formula; symmetry; system; theory; remark; result; experiment
Nb7TaC4; No. 8; near pair; r2SCAN+SOC; doubtful: it includes the strain energy of another functional's geometry; E_int of the pair (< 0 for attraction) -0.078 eV; -
ReMo3S6Te2; No. 1; I_{S} (site 6 of 6), substitution level 1/12; r2SCAN+D3(BJ)-ATM+SOC; -; electronic density of states near the Fermi level (within about 0.4 eV) 0.240 states/eV per atom; -
Ca2BaBr6; No. 162; (11-20)-oriented surface, 3.7 Å thick; HSE06; -; "mean nearest-neighbour (NN) spacing 2.853 angstrom; film thickness (nucleus to nucleus) 3.245 angstrom; shortest interatomic contact 2.810 angstrom"; -
Pd2La2O5; No. 84; -; PET-OMAD-S (machine-learned potential); -; atomic volume 14.1 A^3/atom; volume 14.05 Å³/atom (diffraction)
Mo2W3Nb2; No. 166; neutral V_{W} (next to 6 Mo and 2 W), supercell size: 28 atoms; r2SCAN+SOC; -; electronic density of states near the Fermi level (within about 0.4 eV) 0.613 states/eV per atom; -
ScLa2Te2S2; No. 139; -; HSE06; -; electronic density of states near the Fermi level (within about 0.2 eV) 0.454 states/eV per atom; -
Sn2AgPd9; No. 123; Co_{Pd} (site 2 of 4), substitution level 1/18; PBEsol+DMFT; -; "largest long-lived d-shell local moment in the paramagnetic state 1.889 Bohr magnetons; maximum instantaneous local moment of a d shell 1.977 Bohr magnetons"; -
SnZn2GeN4; No. 31; -; r²SCAN; -; "lattice parameter a 6.487 angstrom; b-axis length 5.702 angstrom; unit-cell parameter c 5.335 angstrom"; -
calcium hafnium sulfide; No. 62; (100)-oriented surface, 7.0 Å thick; HSEsol; -; E_vac − E_CBM 3.67 eV; -
Bi5AuCa8; No. 82; neutral V_{Bi} (site 1 of 2), supercell size: 28 atoms; AK13; -; calculated occupied-unoccupied gap 0.000 eV; -
Fe3TiC; No. 221; Nb_{Ti}, substitution level 1/8; rMS-RPBEl; doubtful: it includes the strain energy of another functional's geometry; ΔE_sub 0.77 eV; -
MoTi3; No. 225; -; r²SCAN; doubtful; atomic volume 16.6 A^3/atom; -
BaPtGa2; R-3m; -; r²SCAN; -; "electronic density of states near the Fermi level (within about 0.2 eV) 0.750 states/eV per atom; average Fermi velocity 4.641 10⁵ m/s"; -
InZr3; No. 194; (0001)-oriented surface, 10.3 Å thick; r2SCAN+D3(BJ)-ATM; -; work function Φ 4.05 eV; -
Sn6PdPt2; No. 164; -; r²SCAN; -; calculated band-gap energy 0.00 eV; -
phenacite-type germanium nitride; -; Se_{Ge}, substitution level 1/18; MACE-MPA-0 (machine-learned potential); -; ΔE_sub 4.88 eV; -
Mo3Nb2Ti; No. 123; (110)-oriented surface, 9.0 Å thick; HSE06; -; work function Φ 4.58 eV; -
SiN2; Pa-3; (001) surface, 4.4 Å film; HSE06; -; "mean nearest-neighbour (NN) spacing 1.576 angstrom; film thickness (nucleus to nucleus) 3.046 angstrom; shortest interatomic contact 1.478 angstrom"; -
NbMo3; Fm-3m; (110) surface, 6.7 Å film; PBEsol; -; work function Φ 4.78 eV; -
lead metastannate; No. 99; -; PBEsol; doubtful; "⟨ε∞⟩ 5.923; mean long-wavelength refractive index 2.434"; -
SnAg5; No. 155; -; SevenNet-0 (machine-learned potential); -; bulk modulus 77 GPa; -
Mn6Si3Ge; No. 160; -; PET-OMat-S (machine-learned potential); -; atomic volume 13.1 A^3/atom; -
In2Co3O8; No. 12; -; r²SCAN; -; "electronic density of states near the Fermi level (within about 0.4 eV) 0.434 states/eV per atom; spin polarization P close to the Fermi level -51.78 %; maximum local spin moment 0.328 Bohr magnetons"; -
6H-SiC; P63mc; Sn substituting for C (site 3 of 3), 1 in 24; SevenNet-l3i5 (machine-learned potential); doubtful: the cell, or its vacuum, may be too small for this result; ΔE_sub 6.00 eV; -
Mo4W4Nb3; -; slab cut parallel to the (100) plane, thickness: approx. 14 Å, indexing: ordered cell; PBEsol; -; electronic density of states near the Fermi level (within about 0.2 eV) 0.607 states/eV per atom; -
Ni4IrNb; No. 216; neutral Ni_{Ir}, vs. pure elements, 24 atoms/cell; HSE06; doubtful: it includes the strain energy of another functional's geometry; formation energy 0.69 eV; -
Ag8LaTe6; No. 148; (10-11)-oriented surface, 12.6 Å thick; r²SCAN; -; electronic density of states near the Fermi level (within about 0.2 eV) 0.371 states/eV per atom; -
Al6Cu2Ru; No. 164; (0001)-oriented surface, 10.2 Å thick; r²SCAN; -; electronic density of states near the Fermi level (within about 0.2 eV) 0.430 states/eV per atom; -
Al4PtIr3; No. 123; -; MS-PBEl; -; electronic density of states near the Fermi level (within about 0.2 eV) 0.191 states/eV per atom; -
Sc4AsSe4; I4/m; (110) surface, 12.0 Å film; GAM; -; electronic density of states near the Fermi level (within about 0.2 eV) 0.362 states/eV per atom; -
Sn2Hg2RbCs3; No. 6; -; HSE06; -; "calculated largest eigenvalue gap in the neighborhood of the Fermi level 0.684 eV; calculated occupied-unoccupied gap 0.684 eV"; -
niobium oxide dibromide; No. 5; -; HSE06+D3; -; mean spacing of neighbouring layers 6.919 angstrom; -